| Crystal | Symmetry | System | measured | Method | Remark | Result |
|---|---|---|---|---|---|---|
| Ba<sub>3</sub>Ge<sub>2</sub>Si<sub>2</sub> | Immm, no. 71 | P = 3 GPa | - | r2SCAN-L | - | density of electronic states g(E) within roughly 0.2 eV on either side of the Fermi level 0.515 states/eV per atom |
| B<sub>2</sub>PAs | I-42d, no. 122 | uniaxial [001] strain of +0.8% | - | DFT-HSE06 | - | mean lateral strain ε<sub>lat</sub> -0.146 % |
| Au<sub>5</sub>Mn<sub>2</sub>Sb | I4/mmm, no. 139 | - | - | DFT-PBEsol | - | net spin moment 0.00 μ_B/atom |
| NbNO<sub>2</sub>F<sub>6</sub> | C2/m, no. 12 | P = 1 GPa | - | HSE06+BSE | - | binding energy E<sub>b</sub> of the lowest-energy direct exciton 3.203 eV; lowest optically allowed excitonic transition energy 4.265 eV; n(589 nm) with excitonic effects 1.601 |
| TiZnMg<sub>2</sub> | P4/mmm, no. 123 | - | - | DFT-r2SCAN | - | lowest q = 0 optical phonon frequency ν<sub>opt</sub> (minus sign if imaginary) 149.2 1/cm |
| Ge<sub>4</sub>SSe<sub>2</sub>Te | Pm, no. 6 | +1.5% shear deformation between [010] and [100] | - | rev-vdW-DF2 | - | m<sub>e</sub>* 0.27 m₀ |
| SnGa<sub>4</sub>O<sub>7</sub> | Pc, no. 7 | - | - | DFT-PBEsol | - | formation energy per atom -1.71 eV per atom |
| Cr<sub>8</sub>Ni | I4/mmm, no. 139 | - | - | DFT-PBEsol | without LO-TO splitting | ω<sub>max</sub>(Γ) 344 1/cm |
| GeS<sub>2</sub> | P6<sub>3</sub>/mmc, no. 194 | - | - | RPA@r2SCAN | - | total energy with respect to the P3121 structure 454.8 meV/atom |
| Ba<sub>2</sub>PbO<sub>2</sub>S<sub>2</sub> | P2<sub>1</sub>/m, no. 11 | - | - | evGW0@r2SCAN | - | calculated direct gap E<sub>g</sub>,dir 2.576 eV |
| CdSnBe<sub>2</sub>Te<sub>4</sub> | C2, no. 5 | - | - | DFT (LDA) | - | formation energy per atom -0.20 eV per atom |
| Ag<sub>2</sub>HgSnSTe<sub>3</sub> | Cm, no. 8 | -1.6% (010) biaxial strain | - | DFT-PBEsol | - | strain energy per atom 3.163 meV/atom; mean in-plane normal stress in the tension-positive convention -1.028 GPa |
| NbSTe | Cm | - | - | r2SCAN+rVV10 | - | V/N 23.8 Å3/atom |
| KNiO6I | P312 | +1.2% uniaxial strain along [0001] | - | DFT-PBEsol | - | median optical transition energy 3.403 eV; strain energy per atom 0.138 meV/atom; σ<sub>uniaxial</sub> (tensile > 0) 0.614 GPa |
| C<sub>18</sub>H<sub>4</sub>Br<sub>4</sub>N<sub>4</sub>S<sub>4</sub> | P-1, no. 2 | - | - | r2SCAN+D4+SOC | - | calculated direct gap E<sub>g</sub>,dir 1.488 eV |
| Gd<sub>2</sub>Rh<sub>3</sub>Al | R-3m, no. 166 | - | - | M06-SX | - | calculated band gap 0.00 eV |
| Ga2Al3AsSb4 | Cm | - | - | TPSSh | - | calculated band gap 1.09 eV |
| In3Ga4P4As3 | R3m | - | - | DFT-r2SCAN | - | formation energy per atom -0.40 eV per atom |
| In<sub>4</sub>Ga<sub>3</sub>P<sub>3</sub>As<sub>4</sub> | R3m, no. 160 | P = 4.5 GPa | - | PET-OMat-S (machine-learned potential) | - | V/N 24.1 Å3/atom |
| TlPbIBr<sub>2</sub> | Cmc2<sub>1</sub>, no. 36 | - | - | DFT-PBEsol | doubtful | m<sub>h</sub>* (harmonic average over directions) 0.689 m₀ |
| InFeTa<sub>2</sub>O<sub>8</sub> | Cm, no. 8 | - | - | DFT-HSE06 | - | unit cell dimension a 12.93 Å; b-axis length 3.862 Å; unit cell dimension c 6.803 Å; theoretical density 6.765 g/cm3; mean nearest-neighbour (NN) spacing 1.924 Å; lattice parameter β (conventional cell) 107.3 ° |
| Pb<sub>2</sub>BiSbTe<sub>5</sub> | P1, no. 1 | with the lattice vectors of Sn<sub>2</sub>BiSbTe<sub>5</sub> | - | DFT (LDA) | - | calculated band gap 0.22 eV |
| K<sub>4</sub>Au<sub>4</sub>SnGe | C2, no. 5 | - | - | PET-MAD-S 1.6 (machine-learned potential) | - | V/N 28.1 Å3/atom |
| TiZrBi | P4/nmm, no. 129 | - | - | DFT-PBEsol | - | V/N 21.8 Å3/atom |
| TaW<sub>2</sub> | Fd-3m, no. 227 | - | - | DFT-PBEsol | - | formation energy per atom 0.08 eV per atom |
| Ni<sub>2</sub>Cu<sub>3</sub>Ag<sub>3</sub>Al<sub>2</sub> | Pm, no. 6 | - | - | DFT-PBEsol | - | formation energy per atom 0.07 eV per atom |
| ZrNb<sub>2</sub>VN<sub>4</sub> | P2/m, no. 10 | antiferromagnetic order between adjacent (001) planes | - | DFT-PBEsol | - | net spin moment 0.00 μ_B/atom |
| Ru<sub>7</sub>Rh<sub>2</sub>Ni | P3m1, no. 156 | -1.5% (0001) biaxial strain | - | DFT-HSE06 | - | density of electronic states g(E) within roughly 0.2 eV on either side of the Fermi level 0.674 states/eV per atom; strain energy per atom 12.82 meV/atom; mean in-plane normal stress in the tension-positive convention -10.99 GPa |
| Pt6Te5S | R32 | on the lattice of Pd6Te5S | - | DFT-r2SCAN | - | density of electronic states g(E) within roughly 0.4 eV on either side of the Fermi level 0.518 states/eV per atom |
| LaPtGe<sub>2</sub>Si | I4mm, no. 107 | - | - | PET-OMat-S (machine-learned potential) | without LO-TO splitting | ω<sub>max</sub>(Γ) 355 1/cm |
| UCoGa<sub>5</sub> | P4/mmm, no. 123 | - | a = 4.236, c = 6.728 Å, density 8.88 g/cm³ (HoGa5Co type, single crystal, X-ray density, X-ray diffraction) | DFT-r2SCAN | - | unit cell dimension a 4.202 Å; unit cell dimension c 6.628 Å; theoretical density 9.160 g/cm3; mean nearest-neighbour (NN) spacing 2.592 Å; shortest Co nearest-neighbour distance 2.458 Å; distance from cobalt to the furthest atom in its first coordination sphere 2.458 Å |
| Y2Co2CIn2 | C2/m | - | - | DFT-PBEsol | - | formation energy per atom -0.36 eV per atom |